When NiVN2Br2 [No. 187] is calculated with rev-vdW-DF2, the formation enthalpy is -0.18 eV atom⁻¹.
We ran LDA on Li8SiGeO8 [No. 38] (remark: doubtful: it includes the strain energy of another functional's geometry) and found that its formation enthalpy is -2.40 eV atom⁻¹.
We ran LDA on CuAlSSe [No. 160] and found that its formation enthalpy is -0.71 eV atom⁻¹.
We ran LDA on MgHg2S3 [No. 31] and found that its formation enthalpy is -0.76 eV atom⁻¹.
When InAsO4 [P3121] is calculated with MACE-MPA-0 (machine-learned potential), the formation enthalpy is -1.50 eV atom⁻¹. When InAsO4 (phase not stated) is measured, the formation enthalpy is -233.8 kcal/mol (298 K).
When ordered Ta0.5Nb0.5N [No. 25] is calculated with revPBE, the formation enthalpy is -1.21 eV atom⁻¹.
When GaAlP2 [Cm] is calculated with PET-MAD-S 1.6 (machine-learned potential), the formation enthalpy is -0.62 eV atom⁻¹.
We ran PBE+D3(BJ) on B2NP [No. 115] (remark: doubtful: it includes the strain energy of another functional's geometry) and found that its formation enthalpy is -0.36 eV atom⁻¹.
We ran r²SCAN on Al3Te4 [No. 227] and found that its formation enthalpy is -0.39 eV atom⁻¹.
We ran r²SCAN on tin monoxide [No. 36] (remark: doubtful: it includes the strain energy of another functional's geometry) and found that its formation enthalpy is -1.24 eV atom⁻¹. Experiment gives SnO (tetragonal, P4/nmm) a formation enthalpy of -286 kJ/mol.
When InAu2PbSn2 [No. 160] is calculated with LDA, the formation enthalpy is -0.09 eV atom⁻¹.
We ran PBE on HoNiAs2 [No. 129] and found that its formation enthalpy is -0.87 eV atom⁻¹.
We ran PBE on ordered W0.5Mo0.5O3 [No. 11] (P21/m-ordered, unlike-pair fraction 0%) (remark: doubtful: it includes the strain energy of another functional's geometry) and found that its formation enthalpy is -1.98 eV atom⁻¹.
When β-MoSi2 [P6222] is calculated with PBEsol, the formation enthalpy is -0.58 eV atom⁻¹. When MoSi2 (I4/mmm) is measured, the formation enthalpy is -132 kJ/mol (298 K, Knudsen effusion).
When AgCuSn2 [Pmm2] is calculated with PBEsol, the formation enthalpy is 0.13 eV atom⁻¹.
When ordered Sn0.25Si0.75O2 [No. 115] is calculated with revPBE+D3 (remark: doubtful: it includes the strain energy of another functional's geometry), the formation enthalpy is -1.99 eV atom⁻¹.